DFT results

We ran PBE on a MgSiO3(001) slab (C2/m, #12) (thickness t = 16.7 Å) and found that its surface energy is 1.4 J m⁻².
When Mg3Zn2HgO6 (C2, #5) is calculated with HSE06, the calculated widest gap in the density of states around E_F is 2.488 eV and the calculated gap between the highest occupied and lowest unoccupied levels is 2.488 eV.
When FeCoSi4 (R-3m) is calculated with PBEsol, the density of states within about 0.2 eV of the Fermi energy is 0.582 states/eV per atom.
We ran HSE06@PBE on an ultrathin sheet of TeSeO6 (C2, #5) (1-layer) and found that its EA is 6.1 eV.
We ran PBE on a slab cut parallel to the (100) plane of TaW (film thickness ~8 Å) and found that its density of states within about 0.2 eV of the Fermi energy is 1.037 states/eV per atom.
When ZnCd4S4Se (Cm, #8) is calculated with Stillinger-Weber (force field), the G_H is 38.23 GPa, the Young's modulus (Voigt–Reuss–Hill average) is 95.51 GPa, the maximum zone-centre vibrational frequency of the computational cell is 425.4 cm⁻¹, the excess enthalpy over a mechanical mixture of Imm2 Cd5S4Se and Imm2 Zn5S4Se is 11.59 meV atom⁻¹, the polycrystalline Poisson's ratio ν (Hill average) is 0.249 and the v_L (polycrystal) is 4.820 km/s.
We ran PBE on the (110) surface of NaCr2S4 (P2/m) (14.9 Å film) and found that its ⟨d_NN⟩ is 2.395 Å, its vertical distance between the film's topmost and bottommost nuclei is 13.98 Å and its minimum atomic pair distance r_min is 2.194 Å.
When a neutral vacancy on the Cu sublattice in CoCu2Al3 (P4/mmm, #123) (24-atom supercell) is calculated with r2SCAN, the density of states within about 0.4 eV of the Fermi energy is 0.205 states/eV per atom, the spin polarization P close to the Fermi level is 18.92 %, the total magnetic moment per cell is 2.693 μ_B and the largest local spin magnetic moment μ_spin is 0.882 μ_B.
We ran PBE on the (11-20) surface of InGaN2 (P3m1) (10.2 Å film) and found that its ionisation energy is 5.4 eV.
We ran PBE on the (11-20) surface of HfWN2 (P-6m2) (4.4 Å film) and found that its density of states within about 0.2 eV of the Fermi energy is 0.618 states/eV per atom.
We ran PBEsol on a rutile RhO2(001) slab (thickness t = 6.2 Å) and found that its ⟨d_NN⟩ is 1.883 Å, its vertical distance between the film's topmost and bottommost nuclei is 4.748 Å and its minimum atomic pair distance r_min is 1.863 Å.
We ran PBE on a Ti2CN(110) slab (P4/mmm, #123) (thickness t = 8.6 Å) and found that its ⟨d_NN⟩ is 2.076 Å, its vertical distance between the film's topmost and bottommost nuclei is 6.565 Å and its minimum atomic pair distance r_min is 1.985 Å.
When NbV2SnO8 (Immm, #71) is calculated with PET-OMat-S (machine-learned potential) (remark: doubtful: the cell and its end members may not have kept one structure), the excess enthalpy over a mechanical mixture of Cmmm VSnO4 and Cmmm NbVO4 is 26.76 meV atom⁻¹.
When Ge at the Al position in In3BiAlSb3 (R3m, #160) (on 1 of 4 sublattice sites) is calculated with PBE (remark: doubtful), the total magnetic moment per cell is 0.220 μ_B and the largest local spin magnetic moment μ_spin is 0.028 μ_B.
We ran PW91 on Pt2NiTe3 (C2/m, #12) and found that its density of states within about 0.4 eV of the Fermi energy is 0.500 states/eV per atom.
When K4AgAuAs2 (C2/m, #12) is calculated with PBEsol, the volume is 29 A^3/atom.
We ran LAK on a NaCl-type CdS(001) slab (thickness t = 13.6 Å) and found that its ionisation energy is 5.4 eV. In the lab, CdS (P63mc) shows an ionisation energy of 7.21 eV.
When a neutral C interstitial in δ-TiH2 (Fm-3m, #225) (48-atom simulation cell, Ti-rich chemical potentials) is calculated with SevenNet-l3i5 (machine-learned potential), the formation enthalpy is 1.5 eV.
When a neutral vacancy on the C sublattice in α-CTa2 (27-atom supercell) is calculated with r2SCAN, the density of states within about 0.4 eV of the Fermi energy is 0.420 states/eV per atom.
When KMn2As2 (I4/mmm, #139) is calculated with PBE, the a is 3.949 Å and the c is 14.14 Å.
We ran PET-MAD-S 1.6 (machine-learned potential) on HfZrTiN3 (P3m1, #156) and found that its B_0 is 223 GPa.
We ran PBEsol on Rb3NaLi4O4 (Pm, #6) and found that its volume is 16 A^3/atom.
We ran PBE on an InAlPAs(11-20) slab (R3m, #160) (thickness t = 4.1 Å) and found that its EA is 3.8 eV.
When CuV2O6 (P-1, #2) is calculated with PBEsol+U, the largest local spin magnetic moment μ_spin is 0.652 μ_B. Experimentally, CuV2O6 (P-1) has an ordered moment of 0.7 μB (triclinic, for Cu, 0 K, powder neutron diffraction with NMR extrapolation).
When a Cu2O(111) slab (Pn-3m, #224) (thickness t = 7.5 Å) is calculated with PBEsol, the EA is 4.6 eV. When Cu2O (cuprite, Pn-3m) is measured, the electron affinity is 3.1 eV (300 K, approximate value).
When Si substituting for Ge in GeSSe (C2) (1 in 12) is calculated with PBE+D3(BJ) (remark: doubtful: it includes the strain energy of another functional's geometry), the substitution energy is -0.8 eV.
We ran r2SCAN+D3(BJ) on an ultrathin sheet of ordered Hf0.6Zr0.4S2 (C2/m, #12) (2-layer-thick film) and found that its energy of cleavage is 0.4 J m⁻².
When ordered Si0.375Ge0.625 (P1, #1) is calculated with PBEsol, the calculated energy gap is 0.0 eV.
We ran r2SCAN on a neutral Si-on-Ti antisite in LuTiSi (P4/nmm) (24-atom cell, from the pure elements) and found that its formation enthalpy is 0.2 eV.
We ran r2SCAN+rVV10 on a neutral Si vacancy (site 2 of 2) in Nb2Si3C5 (Cm) (30-atom cell, from the pure elements) and found that its formation enthalpy is 1.7 eV.
When a FeCoPt2(110) slab (Pmmm, #47) (thickness t = 8.8 Å) is calculated with PBE, the calculated energy gap is 0.0 eV.
We ran LDA on N substituting for O in MgO (I4/mmm) (under +0.8% of biaxial strain in the (001) plane, 1 in 27) (remark: doubtful: it includes the strain energy of another functional's geometry) and found that its substitution energy is 5.8 eV.